{"compound": "CaYIr4B4", "space_group": "F222", "method": "r2SCAN meta-GGA", "shear modulus [GPa]": 55, "Young's modulus [GPa]": 152}
{"compound": "LuYCl6", "space_group": "R-3, No. 148", "method": "r2SCAN+rVV10", "energy of formation [eV per atom]": -2.64}
{"compound": "VMn4P4", "space_group": "I4/m, No. 87", "method": "GGA-PBEsol", "largest atomic moment [μB]": 0.70, "magnetisation [T]": 0.00, "size of the spin polarisation at Fermi level [%]": 0.0, "lead of parallel spins over the best other order [meV per magnetic atom]": -10}
{"compound": "MnVO3", "space_group": "Pna2_1, No. 33", "method": "r2SCAN meta-GGA", "remark": "the magnetic order is undecided", "largest atomic moment [μB]": 3.83, "magnetisation [T]": 1.29, "size of the spin polarisation at Fermi level [%]": 100, "lead of parallel spins over the best other order [meV per magnetic atom]": 0.0}
{"compound": "Na2PtAs", "space_group": "Cmcm, No. 63", "method": "r2SCAN+rVV10", "calculated band gap [eV]": 0.00}
{"compound": "CsTaN2", "space_group": "I-42d, No. 122", "method": "GGA-PBE", "net moment [μB per atom]": 0.00}
{"compound": "Cd2GeSiAs4", "space_group": "I-4, No. 82", "system": "gap: HSE06, wavelength: 827, thickness: 500", "method": "r2SCAN+rVV10 with independent particles and HSE06's gap", "electronic permittivity by independent particles": 11.72}
{"compound": "Mg2Sc3SbO9", "space_group": "P3c1, No. 158", "method": "HSE06 hybrid DFT", "calculated band gap [eV]": 5.69}
{"compound": "TmMg3", "space_group": "Pm-3m", "method": "GGA-PBE", "volume [Å³ per atom]": 24.9}
{"compound": "La2Pt2Sb", "space_group": "P4/mbm, No. 127", "method": "GGA-PBE", "calculated band gap [eV]": 0.00}
{"compound": "TiRhGa", "space_group": "P63/mmc", "method": "r2SCAN meta-GGA", "density [g/cm³]": 8.32, "energy above competing phases [meV/atom]": 50, "cohesive energy [eV/atom]": 5.08, "states at Fermi level [per eV per atom]": 0.35}
{"compound": "CsInSnCl6", "space_group": "Pna2_1, No. 33", "method": "a learned potential, harmonic, on a structure that the potential relaxed and DFT didn't", "lowest optical phonon at Γ (negative if imaginary) by a learned potential [cm⁻¹]": 8, "highest phonon at Γ without the LO shift by a learned potential [cm⁻¹]": 337, "lowest phonon among the waves that double the cell (negative if imaginary) by a learned potential [cm⁻¹]": -4, "top of the phonon spectrum by a learned potential [cm⁻¹]": 345}
{"compound": "Pa2NiAsP", "space_group": "P63/mmc", "method": "r2SCAN meta-GGA", "spin polarisation of the current, negative for the minority spin [%]": 0.0}
{"compound": "LiO3", "space_group": "P4_2/ncm, No. 138", "method": "r2SCAN meta-GGA", "volume [Å³ per atom]": 13.5, "measured": "LiO3 (Imm2): volume 9.78 Å³/atom (diffraction)"}
{"compound": "NaAl(SO4)2", "space_group": "C2/m, No. 12", "method": "r2SCAN meta-GGA", "net moment [μB per atom]": 0.00}
{"compound": "K2Cd3As4", "space_group": "Ibam, No. 72", "method": "r2SCAN+rVV10", "mass that the first step takes up as O2 [%]": 2.5}
{"compound": "Ra3Er4O9", "space_group": "R3, No. 146", "method": "HSE06 hybrid DFT", "remark": "4f levels left out", "calculated band gap [eV]": 4.67}
{"compound": "AlSiCN", "space_group": "P3m1, No. 156", "method": "r2SCAN meta-GGA", "shear modulus [GPa]": 157, "Young's modulus [GPa]": 380}
{"compound": "Rb2PdO2", "space_group": "Immm", "method": "r2SCAN+rVV10", "energy of formation [eV per atom]": -1.18}
{"compound": "LiGd2RuO6", "space_group": "P2_1/c, No. 14", "method": "r2SCAN meta-GGA", "largest atomic moment [μB]": 6.85, "magnetisation [T]": 0.00, "lead of parallel spins over the best other order [meV per magnetic atom]": -14}
{"compound": "RbSnIBr2", "space_group": "P4/mbm, No. 127", "method": "r2SCAN+rVV10", "mass that the first step gives off as I [%]": 14.8}
{"compound": "Ca2CoWO6", "space_group": "P2_1/c, No. 14", "method": "PBEsol+DMFT at 600 K, paramagnetic", "largest instantaneous local moment along one axis by DMFT [μB]": 2.88, "paramagnet's largest lasting local moment along one axis by DMFT [μB]": 2.8, "gap of the paramagnet by DMFT [eV]": 2.4}
{"compound": "Cr3ReO8", "space_group": "P2/m, No. 10", "method": "r2SCAN meta-GGA", "density [g/cm³]": 6.51, "cohesive energy [eV/atom]": 5.49, "states at Fermi level [per eV per atom]": 0.253}
{"compound": "Ba7Ga2Sb6", "space_group": "R3, No. 146", "method": "r2SCAN meta-GGA", "volume [Å³ per atom]": 37.7}